Within PBEsol+DMFT, Zr₃PtNiMnAl₃ (#174) is found to have a largest lasting magnetic moment of any d shell in the paramagnetic regime of 0.466 μ_B, a maximum equal-time d-shell moment of 2.004 μ_B and a quasi-particle mass in units of the bare band mass of 1.188.

Cu₆Ge (#166) was studied in r2SCAN, where its average DOS within approximately ±0.2 eV of the Fermi level equals 0.276 states/eV per atom.

SnHg₂Zn₂Se₅ (#160) was studied in PET-OMat-S (machine-learned potential), where its atomic volume equals 29 Å³/atom.

Mg2V2O7 (P-1) (-3% biaxial strain in the (001) plane) was studied in HSE06, where its theoretical band gap equals 4.8 eV.

Within PBEsol, NaAlS₂ (#160) (keeping the AgAlS₂ lattice) is found to have a strong-absorption onset (α = 10 μm⁻¹) of 3.878 eV, a reflectance R at λ = 589 nm of 19.11 %, a n(589 nm) of 2.553, an absorption index k at 589 nm of 0.000, a n(193 nm) of 2.537 and an absorption index k at 193 nm of 1.910.

Li₅PS₄Cl₂ (#38) (uniaxial [010] strain of -1.5%) was studied in PET-OMAD-S (machine-learned potential), where its ΔE vs. the undeformed cell equals 0.470 meV atom⁻¹ and its uniaxial stress (+ tensile, − compressive) equals -0.574 GPa.

Within LDA, FeIr₃Ga₂ (#123) ((110) plane strained biaxially by +2%) is found to have a theoretical band gap of 0.0 eV.

Within PBEsol, Fe2Ti3O8 (C2/m) is found to have an E_f of -2.4 eV/atom.

Within vdW-DF3-opt2, PbSi₈C (#160) is found to have an atomic volume of 20 Å³/atom.

tetragonal U₃Si ((100) plane strained biaxially by +3.6%) was studied in PBEsol, where its theoretical band gap equals 0.0 eV. When unstrained U3Si (I4/mcm) is measured, the band gap is 0 eV (metallic, no gap).

K₂SI₃Br₃ (#42) ((001) plane strained biaxially by +2.4%) was studied in rMS-RPBEl, where its average electron effective mass equals 0.34 m_0.

Within PBEsol, MgZnSSe (Pm) (+1.6% biaxial strain in the (001) plane, other dimensions held) is found to have a mean distance to the closest neighbouring atom of 2.417 angstrom, a d_min(Mg–first shell) of 2.454 angstrom and a first-shell Mg bond distance (max.) of 2.578 angstrom.

Within r2SCAN, ZrHfSi (#139) is found to have a ρ of 8.592 g/cm3, a mean distance to the closest neighbouring atom of 2.780 angstrom, a lattice parameter along the a axis of 3.904 angstrom, a lattice parameter c of 15.10 angstrom and an average Hf-site bond length (8 nearest neighbors) of 2.797 angstrom.

Within r2SCAN, WPS5 (C2/c) is found to have an atomic volume of 22 Å³/atom.

Within CHGNet 0.3.0 (machine-learned potential), LaBi₂O₄Cl (#123) ((001) plane strained biaxially by +1%) is found to have an atomic volume of 19 Å³/atom.

Within OFR2, Y₄AgZn (#123) is found to have an average DOS within approximately ±0.2 eV of the Fermi level of 1.403 states/eV per atom.

Within PBEsol, X2-Sc₂SiO₅ is found to have a theoretical minimum direct band gap of 4.594 eV.

Within r2SCAN+D3(BJ), SO2Cl2 (Fdd2) (remark: doubtful: it relaxed to a cell whose proportions differ from the given one's by over 8%) is found to have an average electron effective mass of 1.27 m_0.

Within r2SCAN, CdPb4SSe4 (I4/m) is found to have a ρ of 7.722 g/cm3, a mean distance to the closest neighbouring atom of 2.869 angstrom, a lattice parameter along the a axis of 9.513 angstrom, a lattice parameter c of 6.126 angstrom and an average Cd-site bond length (6 nearest neighbors) of 2.903 angstrom.

Within r2SCAN, TaIr₂ (#65) (uniaxial [100] strain of -4.5%) is found to have an atomic volume of 15 Å³/atom.

Within revTPSS, 87R-SiC (remark: doubtful: it includes the strain energy of another functional's geometry) is found to have an E_f of -0.4 eV/atom. Experimentally, SiC (cubic, beta, F-43m) has a formation enthalpy of -65.3 kJ/mol, or -0.338 eV/atom (298.15 K).

Within LDA, Bi₂O₂Se (#139) (uniaxial [100] strain of +1.5%, laterally clamped) is found to have a ΔE vs. the undeformed cell of 2.126 meV atom⁻¹ and a uniaxial stress (+ tensile, − compressive) of 2.452 GPa.

Rb₂NaFeBr₆ (#71) (120° magnetic spiral) was studied in HSE06, where its net magnetization equals 0.0 μB/atom.

Within r2SCAN, Hf₂Ti₂N (#65) is found to have a lattice parameter along the a axis of 6.988 angstrom, a b of 7.451 angstrom, a lattice parameter c of 3.182 angstrom, a ρ of 9.355 g/cm3 and a mean distance to the closest neighbouring atom of 2.143 angstrom.

CsMnVCl₆ (#149) was studied in r2SCAN (remark: doubtful: it includes the strain energy of another functional's geometry), where its E_f equals -1.8 eV/atom.

Within PBEsol, BaVAs₂O₈ (#12) is found to have a net magnetization of 0.1 μB/atom.

Within LDA, VCo₃ (#221) is found to have an average DOS within approximately ±0.2 eV of the Fermi level of 0.788 states/eV per atom and a mean Fermi speed of 2.985 10⁵ m/s.

Lu4CO3 (Cmmm) (-4.5% biaxial strain in the (001) plane, other dimensions held) was studied in MACE-MPA-0 (machine-learned potential), where its ΔE vs. the undeformed cell equals 79.69 meV atom⁻¹ and its mean in-plane stress (negative in compression) equals -24.85 GPa.

Within HSE06, Zr₅C₄O (#71) is found to have an atomic volume of 13 Å³/atom.

Within MACE-MPA-0 (machine-learned potential), trirutile-type MgTa₂O₆ ((001) plane strained biaxially by -3%) is found to have an atomic volume of 11 Å³/atom. When unstrained MgTa2O6 (P42/mnm) is measured, the volume is 11.38 Å³/atom (diffraction).

Cu₄NiAl₅ (#123) was studied in MS1 (remark: doubtful: it includes the strain energy of another functional's geometry), where its E_f equals -0.3 eV/atom.

Within LDA, FePdNi6 (P4/mmm) is found to have a B_0 of 246 GPa.